Calculated properties

In<sub>5</sub>GaAs<sub>6</sub> (Cm, no. 8)
functional: DFT-PBE
softest optical mode frequency at q = 0 (negative if unstable): 43.94 cm^-1

CdZnSeTe (R3m, no. 160), (11-20) surface, 10.9 Å film
functional: revPBE+D3
ionization energy: 5.3 eV

RbLaO2 (R-3m), (11-20) surface, 5.6 Å film
functional: HSE06@PBE
ionization energy: 3.9 eV

high-temperature clinoenstatite (magnesium metasilicate), (001) surface, 7.4 Å film
functional: PET-OMat-S (machine-learned potential)
surface energy: 1.4 J/m2

CdScInO<sub>4</sub> (R3m, no. 160)
functional: DFT-PBE
a: 3.488 Å
unit-cell edge length c: 28.19 Å

BeSnP<sub>2</sub> (I-42d, no. 122), (110) surface, 9.5 Å film
functional: r2SCAN+D3(BJ)
surface energy: 1.2 J/m2

antimony(III) sulfide (C2/m, no. 12), 2D sheet, 1 layer
functional: PBE+D3(BJ)
ionization energy: 6.1 eV

BaSrSi4 (I-4m2), neutral Sr vacancy, 30-atom cell
functional: DFT-PBEsol
mean radial shift ⟨Δr⟩ of the defect's first neighbours (negative if inward): -0.016 Å
largest host-atom relaxation distance: 0.052 Å

Y<sub>3</sub>Si<sub>2</sub>F (P-4m2, no. 115)
functional: DFT-PBEsol
N(E) within ~0.4 eV of E<sub>F</sub>: 0.676 states/eV per atom

PdCd<sub>3</sub> (Pm-3m, no. 221), cobalt-on-palladium substitution (CoPd), 1 in 8
functional: RPBE
N(E) within ~0.4 eV of E<sub>F</sub>: 0.379 states/eV per atom
electron spin polarization in an energy window around E<sub>F</sub>: -16.28 %

Ta3CN2 (Cm)
functional: DFT-PBEsol
N(E) within ~0.4 eV of E<sub>F</sub>: 0.405 states/eV per atom

AuBr (P42/ncm), Pb substituting for Au, under -1.6% of biaxial strain in the (001) plane, 1 in 16
functional: PBE+D3(BJ)
remark: doubtful: the moment doesn't fit the electron count, so bands are partly filled on this k-mesh
net magnetic moment of the simulation cell (spin only): 0.556 Bohr magnetons
maximum atom-resolved spin moment: 0.077 Bohr magnetons

low quartz (silicon dioxide), (0001) surface, 5.5 Å film
functional: HSE06@PBE
computed minimum direct band gap: 5.391 eV
measured: bulk SiO2 (P42/mnm): optical gap = 8.75 eV (single crystal, 290 K, optical absorption threshold)

TaSi (P63/mmc), (0001) surface, 9.8 Å film
functional: DFT-PBEsol
remark: doubtful: it includes the strain energy of another functional's geometry
surface energy: 1.4 J/m2

YGa<sub>2</sub> (P6/mmm, no. 191)
functional: DFT-PBE
N(E) within ~0.2 eV of E<sub>F</sub>: 0.418 states/eV per atom
average Fermi velocity: 6.359 10⁵ m/s

Ga<sub>2</sub>Al<sub>3</sub>P<sub>4</sub>As (R3m, no. 160)
functional: DFT-PBE
compression modulus: 77 GPa